1. NaAl2P in P6222: PET-OMat-S (machine-learned potential) (remark: doubtful: it relaxed to a cell whose proportions differ from the given one's by over 8%; without LO-TO splitting) highest-frequency Γ mode without LO–TO splitting 396 cm-1
2. GaBNAs in P3m1, in the unit cell of GaBNP: PBE+D4 (remark: without LO-TO splitting) highest-frequency Γ mode without LO–TO splitting 958 cm-1
3. HfGa in P-6m2: DFT (PBE) (remark: without LO-TO splitting) highest-frequency Γ mode without LO–TO splitting 213 cm-1
4. CsCu2Cl3 in Cmcm: DFT (PBE) (remark: without LO-TO splitting) highest-frequency Γ mode without LO–TO splitting 272 cm-1
5. PbBrI in P3m1, biaxially strained by +1.6% in the (0001) plane: rev-vdW-DF2 (remark: without LO-TO splitting) highest-frequency Γ mode without LO–TO splitting 111 cm-1
6. 2H-ZnS: revPBE+D3 (remark: without LO-TO splitting) highest-frequency Γ mode without LO–TO splitting 354 cm-1; vs measured: ZnS (F-43m): highest zone-centre phonon = 278 cm⁻¹ (at 16 K, by Raman scattering)
7. NbSe2, two-dimensional (2D) nanosheet: DFT (PBE) (remark: without LO-TO splitting) highest-frequency Γ mode without LO–TO splitting 285 cm-1
8. Bi in P4/nmm, at 3 GPa: DFT (LDA) (remark: without LO-TO splitting) highest-frequency Γ mode without LO–TO splitting 73 cm-1; vs measured: Bi (phase not stated) at ambient pressure: highest zone-centre phonon = 97 cm⁻¹ (single crystal, A1g mode, Raman spectroscopy)
9. hexagonal CrSi2, at 3 GPa: DFT (PBEsol) (remark: without LO-TO splitting) highest-frequency Γ mode without LO–TO splitting 493 cm-1; vs measured: CrSi2 (P6422) at ambient pressure: highest zone-centre phonon = 456 cm⁻¹ (single crystal, 295 K, circularly polarised Raman)
10. half-Heusler YNiBi: CHGNet 0.3.0+D3(BJ) (machine-learned potential) (remark: without LO-TO splitting) highest-frequency Γ mode without LO–TO splitting 138 cm-1
11. hexagonal close-packed Zn: DFT (LDA) (remark: without LO-TO splitting) highest-frequency Γ mode without LO–TO splitting 164 cm-1; vs measured: highest zone-centre phonon = 4.57 THz (hcp, 80 K, Γ3+ mode)
12. Pb2SSe in Pmm2: DFT (PBE) (remark: without LO-TO splitting) highest-frequency Γ mode without LO–TO splitting 99 cm-1
13. RuIr in P4/mmm, strained +1.5% in shear between [001] and [110]: revPBE (remark: without LO-TO splitting) highest-frequency Γ mode without LO–TO splitting 166 cm-1
14. Mg2AsBr in R3m, at 4 GPa: vdW-DF-cx (remark: without LO-TO splitting) highest-frequency Γ mode without LO–TO splitting 369 cm-1
15. rock-salt HfC in Fm-3m, +2% uniaxial strain along [001], other dimensions held: PET-MAD-S 1.6 (machine-learned potential) (remark: without LO-TO splitting) highest-frequency Γ mode without LO–TO splitting 417 cm-1
16. LiBaBi in P-62m, -1% uniaxial strain along [0001]: SevenNet-0 (machine-learned potential) (remark: without LO-TO splitting) highest-frequency Γ mode without LO–TO splitting 197 cm-1